Computed values

Calculations on wurtzite AlP (10$\bar{1}$0) (13.4 Å thick film) with HSE06@PBE yield a computed bandgap of 2.49 eV. As measured, bulk AlP (F-43m) has a band gap of 2.45 eV (300 K, indirect).

With HSE06@PBE, we obtain for In$_{6}$Se$_{5}$S in Cm, No. 8 a computed bandgap of 0.97 eV.

With GW (G0W0@PBE), we obtain for GaInO$_{3}$ in R3c, No. 161 a computed bandgap of 3.16 eV. In the lab, GaInO3 (β-Ga2O3 type, C2/m) shows a band gap of 3.3 eV (approximate).

With LDA, we obtain for ZrPtS$_{2}$Se$_{2}$ in Pm, No. 6 a computed bandgap of 0.33 eV.

With PBE, we obtain for MgZnSe2 in P63mc a computed bandgap of 1.54 eV.

Calculations on NaH$_{4}$PO$_{5}$ in P2$_{1}$/m, No. 11 with PBE yield a computed bandgap of 5.55 eV.

With SCAN, we obtain for a (110) film of AlSb (about 9 Å thick, with P for the outermost Sb) a computed bandgap of 1.03 eV.

Calculations on a 2D form of Li$_{3}$AlGa$_{2}$S$_{6}$ in C2, No. 5 (2-layer) with HSE06@PBE yield a computed bandgap of 3.31 eV.

Calculations on WSeS in C2/m with HSE06@PBE yield a computed bandgap of 1.30 eV. Measurements on WSeS (P3m1) find an optical gap of 1.89 eV (film, 1 layer, 4 K, reflectance contrast and photoluminescence).

Calculations on In$_{6}$P$_{5}$As (010) in Cm, No. 8 (18.8 Å thick film) with PBE yield a computed bandgap of 0.87 eV.

With r2SCAN, we obtain for ordered SnSi$_{1.5}$Ge$_{1.5}$C (11$\bar{2}$0) in R3m, No. 160 (7.4 Å thick film) a computed bandgap of 0.00 eV.

Calculations on a 2D form of orthorhombic GeS in Pnma, No. 62 (2-layer) with HSE06@PBE yield a computed bandgap of 2.03 eV. Measurements on GeS (Pnma) find a band gap of 1.6 eV (nanostructure, 60 layers, absorption edge).

Calculations on the (010) surface of Cd2ZnSeTe2 in Imm2 (8.8 Å film) with PBEsol yield a computed bandgap of 1.16 eV.

With HSE06, we obtain for anti-Ruddlesden-Popper Ca$_{4}$P$_{2}$O (100) (4.5 Å thick film) a computed bandgap of 1.55 eV.

With LDA, we obtain for zinc-blende InP (110) (8.4 Å thick film) a computed bandgap of 1.07 eV. When bulk InP (F-43m) is measured, the band gap is 1.35 eV (300 K).

With HSE06, we obtain for Sr2HfSnO6 in I4/m a computed bandgap of 5.92 eV.

With PBE+D3, we obtain for zinc-blende CdS (110) (10.4 Å thick film) a computed bandgap of 1.59 eV. In the lab, bulk CdS (sphalerite, F-43m) shows a band gap of 2.42 eV (298 K).

With LDA, we obtain for CoNiO$_{4}$ in P2/m, No. 10 a computed bandgap of 0.00 eV.

With HSE06@PBE, we obtain for alpha-quartz GeO$_{2}$ (0001) in P3$_{2}$21, No. 154 (7.6 Å thick film) a computed bandgap of 4.54 eV. As measured, bulk GeO2 (hexagonal, quartz type, P3121) has a band gap of 6.6 eV.

With PBEsol, we obtain for the (11-20) surface of wurtzite SiGe in P63mc (7.9 Å film, hydrogen-capped) a computed bandgap of 1.62 eV. In the lab, Si0.5Ge0.5 (alloy, amorphous) shows an optical gap of 1.43 eV (film, hydrogenated a-Si,Ge:H, about 50 at.% Ge, magnetron sputtered, Tauc plot).

Calculations on ordered Mg$_{0.5}$Zn$_{0.5}$O (11$\bar{2}$0) in P3m1, No. 156 (8.2 Å thick film) with HSE06@PBE yield a computed bandgap of 3.79 eV. Measurements on Mg0.5Zn0.5O (alloy) find a band gap of 4.5 eV (film, metastable solid solution).

Calculations on wurtzite GaN (11$\bar{2}$0) in P6$_{3}$mc, No. 186 (14.3 Å thick film) with PBEsol yield a computed bandgap of 1.82 eV. In experiments on bulk GaN (2H, P63mc), the band gap is 3.39 eV (direct).

Calculations on In$_{2}$GaTe$_{4}$ in P3m1, No. 156 with PBE+D3(BJ) yield a computed bandgap of 0.00 eV.

With PBEsol, we obtain for alpha-As$_{2}$Te$_{3}$ (100) (20.9 Å thick film) a computed bandgap of 0.48 eV. In the lab, bulk As2Te3 (alpha, monoclinic, C2/m) shows a band gap of 0.46 eV.